* InOF in Fddd: PET-OMat-S (machine-learned potential) average volume per atom 13.2 Å^3/atom [experiment: volume = 12.48 Å³/atom (diffraction)]
* Cd6S2SeTe3 in Cm, +1% biaxial strain parallel to (001): PET-MAD-S 1.6 (machine-learned potential) average volume per atom 30.8 Å^3/atom
* marcasite FeS2 in Pnnm: GGA-PBEsol average volume per atom 13.0 Å^3/atom [experiment: volume = 13.61 Å³/atom (diffraction)]
* MoN in P63/mmc: DFT-LDA average volume per atom 9.7 Å^3/atom [experiment: MoN (P63mc): volume = 10.01 Å³/atom (diffraction)]
* B2NAs in P3m1: rev-vdW-DF2 average volume per atom 9.9 Å^3/atom
* MgTaO3 in Pm-3m: GGA-PBEsol average volume per atom 12.5 Å^3/atom
* In4P3As in P-4m2: AM05 average volume per atom 26.6 Å^3/atom
* GeC2O6 in C2: MACE-MPA-0 (machine-learned potential) average volume per atom 9.6 Å^3/atom
* monoclinic HfO2 in P21/c, +2% biaxial strain parallel to (001): PET-OMat-S (machine-learned potential) average volume per atom 11.9 Å^3/atom [experiment: unstrained HfO2 (P21/c): volume = 11.53 Å³/atom (diffraction)]
* CuAu-ordered GaP0.5As0.5: GFN1-xTB (tight binding) average volume per atom 23.2 Å^3/atom
* ordered Ge0.5Sn0.5V2C2 in Imm2: GGA-PBEsol average volume per atom 13.8 Å^3/atom
* InB2Sb3 in Imm2: GGA-PBE average volume per atom 23.0 Å^3/atom
* Hf2Zr2C3As in R-3m: PET-MAD-S 1.6 (machine-learned potential) average volume per atom 14.4 Å^3/atom
* Zr2NCl in P-6m2, +2.4% biaxial strain parallel to (0001): PET-OMat-S (machine-learned potential) average volume per atom 16.0 Å^3/atom
* W4Mo3 in C2/m, [001] axis strained uniaxially by -0.75%: GGA-PBEsol average volume per atom 15.5 Å^3/atom
* GaC2N in P2221: GGA-PBEsol average volume per atom 8.2 Å^3/atom